Calculated properties

[r2SCAN+rVV10] Ag15CdMnIn15Se16S16 [P2] (remark: the magnetic order is undecided): total magnetic moment per atom = 0.1 μB/atom
[r2SCAN meta-GGA] Ta8SeS [C2/m]: Wulff-averaged surface energy = 0.63 J/m², percentage area of the main crystallographic form in the equilibrium habit = 78 %, equilibrium crystal shape (ECS) flatness = 6.38, Wulff shape elongation = 1.11, sphericity of the equilibrium crystal shape = 0.53, formation energy ΔEf for a 5 nm crystallite = -0.145 eV/atom
[r2SCAN meta-GGA] AcRh2Ge [#63], no spin: average volume per atom = 21 Å³/atom
[r2SCAN+U] Ti3Sn8TaO16 [#21]: ρ = 5.74 g/cc
[r2SCAN meta-GGA] LiSn4Se4S4 [F-43m]: ρ = 4.91 g/cc, energy above the lowest-energy combination of other phases = 5 meV/atom, E_coh per atom = 3.40 eV/atom, DOS at the Fermi level = 0.20 per eV per atom
[HSE06 hybrid DFT] PtMo2O8 [#58]: E_form = -1.5 eV/atom
[r2SCAN meta-GGA] Ni7Te [#87]: E_form = 0.0 eV/atom
[HSE06 hybrid DFT] Y12Nb3MoO27N [#1]: average volume per atom = 13 Å³/atom
[r2SCAN+rVV10] zinc polonide [#186]: average volume per atom = 31 Å³/atom [measured: ZnPo (F-43m): volume = 31.39 Å³/atom (diffraction)]
[r2SCAN meta-GGA] yttrium oxychloride [#59]: E_form = -3.4 eV/atom [measured: YOCl (P4/nmm): formation enthalpy = -1005 kJ/mol (powder, 298 K, solution calorimetry in 4 N HCl)]
[HSE06 hybrid DFT] TlInTeO6 [Cmmm]: computed band-gap energy = 1.0 eV
[HSE06 hybrid DFT] Rb4(SO4)Te [#26]: E_form = -1.7 eV/atom
[r2SCAN+rVV10] Tb7FeI12 [#148]: compression modulus = 22 GPa
[r2SCAN meta-GGA] chalcopyrite-type CuPN2 (101) (remark: may be polar): E_surf = 1.8 J/m²
[r2SCAN meta-GGA] Co2TaSi [Fm-3m]: maximum on-site magnetic moment = 1.41 μB, net magnetization = 0.69 T, modulus of the electron spin polarization P(EF) = 68 %, energy by which FM order is favored over the best competing order = 10 meV per magnetic atom
[r2SCAN meta-GGA] CaGd7Al7SiO24 [#1]: average volume per atom = 10 Å³/atom
[r2SCAN (on a learned potential's structures, which DFT didn't relax again where its forces were small, with any size correction from that potential's own relaxations)] Ca2Ta2O7 [Fd-3m], ion: O, by: vacancy, directions: 1: Em(V_O) along the lowest-barrier path = 2.75 eV
[r2SCAN meta-GGA] Zr3SnC [#221]: average volume per atom = 19 Å³/atom
[HSE06 hybrid DFT] Li4ZnN2 [#166]: computed lowest direct bandgap = 3.12 eV
[r2SCAN meta-GGA] ordered In0.5Al0.5Cl2 (010) [#14]: IP = 7.3 eV
[r2SCAN meta-GGA] FeCo3Ga2 [P4/mmm]: average volume per atom = 12 Å³/atom
[rev-vdW-DF2] Cs3Li2GeAsP2 [C222]: total magnetic moment per atom = 0.0 μB/atom
[r2SCAN meta-GGA] Ni6GeP2 [#189]: E_form = -0.4 eV/atom
[r2SCAN meta-GGA] CsRh4GeSiAs [P4/nmm]: modulus of rigidity = 33 GPa, Young modulus = 86 GPa